First-principles data

At the PBE+U level, EuNd2Se4 [I-42d] shows a volume of 26 A^3/atom. According to DFT (PBEsol), Pd3Bi2Se2 [C2/m] (+2% biaxial strain in the (010) plane) has a volume of 22 A^3/atom. According to DFT (r2SCAN), Ti2WGe6 [C222] (-3% (001) biaxial strain) has a volume of 15 A^3/atom. According to PET-OMat-S (machine-learned potential), rutile NiF2 has a volume of 12 A^3/atom. When NiF2 (P42/mnm) is measured, the volume is 11.11 Å³/atom (diffraction). According to AM05, CuNiSeTe [R3m] has a volume of 17 A^3/atom. According to PBE+D3(BJ), NbW2MoS8 [P3m1] (+1% (0001) biaxial strain) has a volume of 18 A^3/atom. According to DFT-LDA, Ga2S3 [P61] (at a pressure of 2 GPa) has a volume of 19 A^3/atom. In the lab, Ga2S3 (Cc) at ambient pressure shows a volume of 21.34 Å³/atom (294 K, diffraction). According to PBE+U, Mg2EuCu9 [P63/mmc] has a volume of 15 A^3/atom. At the SevenNet-l3i5 (machine-learned potential) level, Pd3Ni3GeSi2 [P-6] (at a pressure of 12 GPa) shows a volume of 12 A^3/atom. According to DFT (PBEsol), Sr2ZrPbO6 [Fm-3m] has a volume of 15 A^3/atom. According to MACE-MPA-0 (machine-learned potential), In2SbAs [P-4m2] (+1.5% uniaxial strain along [001]) has a volume of 33 A^3/atom. At the MACE-MPA-0 (machine-learned potential) level, LiCrNbO4 [Imma] (remark: doubtful: it relaxed to a cell whose proportions differ from the given one's by over 8%) shows a volume of 11 A^3/atom. According to DFT (PBEsol), Sr2HfSnO6 [P4/mmm] (at 4 GPa) has a volume of 13 A^3/atom. According to PET-OMat-S (machine-learned potential), tistarite (Ti2O3) (+3% (0001) biaxial strain) has a volume of 11 A^3/atom. Experimentally, unstrained Ti2O3 (R-3c) has a volume of 10.44 Å³/atom (diffraction). According to DFT (PBE), Ti7CN6 [R-3m] (under uniaxial strain of +1.2% in the [0001] direction) has a volume of 10 A^3/atom. According to DFT-LDA, Pd3Sn [P-6m2] has a volume of 16 A^3/atom. Experimentally, Pd3Sn (Pm-3m) has a volume of 15.71 Å³/atom (diffraction).